{"formula": "MgPbO2", "sg": "P4/nmm", "case": "-1.6% uniaxial strain along [001]", "xc": "GGA-PBEsol", "mean transverse strain [%]": 0.071}
{"formula": "Pd5In", "sg": "Pmm2", "xc": "LDA", "formation energy [eV/atom]": -0.16}
{"formula": "Cs2AgScCl6", "sg": "P4/mmm", "xc": "PET-MAD-S 1.6 (machine-learned potential)", "volume [Å³/atom]": 29.6}
{"formula": "CGe4Si7", "sg": "Cm", "xc": "SevenNet-0 (machine-learned potential)", "bulk modulus [GPa]": 76}
{"formula": "W2Se3S", "sg": "Cm", "case": "+3% biaxial strain in the (100) plane, other dimensions held", "xc": "GFN1-xTB (tight binding)", "calculated smallest direct gap [eV]": 1.647}
{"formula": "GeSi3", "sg": "Cm", "case": "-1% biaxial strain in the (001) plane", "xc": "GGA-PBEsol", "calculated smallest direct gap [eV]": 0.519}
{"formula": "Hf2ZrTiO8", "sg": "Cmmm", "case": "+2.4% biaxial strain in the (010) plane", "xc": "GGA-PBEsol", "lowest optical phonon at the zone centre (negative if imaginary) [cm⁻¹]": -97.84, "mean electronic relative permittivity": 5.579, "long-wavelength refractive index (mean over directions)": 2.362}
{"formula": "tetragonal germanium oxide", "experiment": "band gap 4.68 eV (rutile, 10 K, optical absorption)", "xc": "optB88-vdW", "calculated smallest direct gap [eV]": 1.114}